Simulation summary

Mg3Cu4O7 in R3m by DFT-PBE -> average volume per atom 11.9 Å³/atom
zincblende AgBr, biaxially strained by +1.5% in the (001) plane, cell otherwise fixed by DFT-PBE -> electron effective mass m* 0.22 m₀; vs observed: unstrained AgBr (Fm-3m): electron mass = 0.289 m_e (polaron mass, low temperature, cyclotron resonance)
L12 Pd3Au, biaxially strained by +1% in the (110) plane by DFT (r2SCAN) (remark: doubtful) -> average Fermi velocity 2.660 10⁵ m/s
FeRhPd2 in Fm-3m, using the FeCoPd2 cell parameters by DFT-PBEsol -> electronic DOS in a window of about ±0.2 eV centered on the Fermi energy 1.257 states/eV per atom, average Fermi velocity 2.823 10⁵ m/s, degree of spin polarisation around E_F -1.39 %, largest single-site spin moment (m_max) 2.964 Bohr magnetons
EuO in Fm-3m, +0.5% axial strain in the [111] direction by DFT-PBE -> average volume per atom 16.2 Å³/atom; vs observed: unstrained EuO (Fm-3m): volume = 17.01 Å³/atom (diffraction)
ordered AlP0.5Sb0.5 in P3m1, using the Al2PAs cell parameters by DFT-PBEsol -> mean nearest-neighbour distance 2.366 Å, avg. NN distance at the Sb site (4 neighbors) 2.505 Å
P2OSe2 in P4/nmm by PBE+D3(BJ) -> ΔE_f -0.11 eV/atom
Ge3Si in C2/m by PET-OMat-S (machine-learned potential) (remark: without LO-TO splitting) -> top zone-centre optical mode 437 cm-1